## Al4BN4As [R3m, #160]
HSE06 hybrid DFT results
average DOS within approximately ±0.2 eV of the Fermi level: 0.081 states/eV per atom

## CaMn2P2 (calcium manganese phosphide) [I4/mmm, #139], -0.5% biaxial strain in the (001) plane
TM results
average DOS within approximately ±0.2 eV of the Fermi level: 0.613 states/eV per atom
spin polarization ratio near the Fermi energy: -43.46 %
largest on-site spin moment: 1.317 Bohr magnetons
experiment: CaMn2P2 (P-3m1): ordered moment 4.2 μB (for Mn, give or take 0.5, at a low temperature, by neutron diffraction, on a single crystal)

## Sc4BiSe3 (scandium bismuth selenide) [Pmmm, #47], -1.2% uniaxial strain along [010]
DFT-LDA results
average DOS within approximately ±0.2 eV of the Fermi level: 0.576 states/eV per atom

## CsKAl2Pb2 intermetallic [P4mm, #99]
TPSS results
remark: doubtful: the k-mesh, or the interpolation on it, may be too coarse
average DOS within approximately ±0.2 eV of the Fermi level: 0.146 states/eV per atom

## TaNb9 [P4/mmm], +2% biaxial strain in the (001) plane
rMS-RPBEl results
remark: doubtful: the k-mesh, or the interpolation on it, may be too coarse
average DOS within approximately ±0.2 eV of the Fermi level: 1.604 states/eV per atom

## VZnGa2 [I-4m2], +2.4% uniaxial strain along [001]
DFT-LDA results
average DOS within approximately ±0.2 eV of the Fermi level: 0.443 states/eV per atom
mean Fermi speed: 3.944 10⁵ m/s
strain energy: 5.137 meV atom⁻¹
uniaxial stress (tension positive): 5.128 GPa

## Mn2Fe5Ga intermetallic [I4/mmm, #139]
optB88-vdW results
average DOS within approximately ±0.2 eV of the Fermi level: 1.213 states/eV per atom
spin polarization ratio near the Fermi energy: 37.19 %
largest on-site spin moment: 2.407 Bohr magnetons

## hexagonal tricobalt nitride, spins alternating (0001) planes
PBEsol+SOC results
average DOS within approximately ±0.2 eV of the Fermi level: 1.421 states/eV per atom
largest on-site spin moment: 0.873 Bohr magnetons
maximum magnitude of the site-projected orbital moment: 0.038 Bohr magnetons

## HfInTe2 (hafnium indium telluride) [R-3m, #166]
mBEEF results
average DOS within approximately ±0.2 eV of the Fermi level: 0.528 states/eV per atom
mean Fermi speed: 5.808 10⁵ m/s

## TiWInC (titanium tungsten indium carbide) [P63mc, #186]
HSE06 hybrid DFT results
average DOS within approximately ±0.2 eV of the Fermi level: 0.311 states/eV per atom
Hill-averaged shear modulus GH: 117.5 GPa
Young's modulus (Voigt–Reuss–Hill average): 288.7 GPa
elastic modulus C11: 339.5 GPa
elastic modulus C12: 84.74 GPa
elastic modulus C13: 109.5 GPa

## LaSc2Si4 [Immm]
rSCAN results
average DOS within approximately ±0.2 eV of the Fermi level: 0.418 states/eV per atom

## HfPtSe2Te2 [C2/m]
r2SCAN+rVV10 results
average DOS within approximately ±0.2 eV of the Fermi level: 0.203 states/eV per atom

## Sc6In2N (scandium indium nitride) [Fm-3m, #225], +1.5% biaxial strain in the (111) plane
DFT-LDA results
average DOS within approximately ±0.2 eV of the Fermi level: 0.954 states/eV per atom

## 1T-ZrTe2 [P-3m1], -1.6% uniaxial strain along [1-100]
DFT-LDA results
average DOS within approximately ±0.2 eV of the Fermi level: 0.331 states/eV per atom
mean Fermi speed: 4.604 10⁵ m/s

## NbCu2Al [P4/mmm]
AM05 results
remark: doubtful
average DOS within approximately ±0.2 eV of the Fermi level: 0.536 states/eV per atom
mean Fermi speed: 5.423 10⁵ m/s

## TaAsSe [P4/nmm], on the lattice of UAsSe
r2SCAN meta-GGA results
average DOS within approximately ±0.2 eV of the Fermi level: 0.739 states/eV per atom